## Mo2Se3Te in No. 156, -1.6% isotropic strain within the (0001) plane
LDA results
theoretical smallest direct gap: 1.150 eV
measured: Mo2Se3Te (alloy, P63/mmc): optical gap = 1.42 eV (1 layer, photoluminescence peak)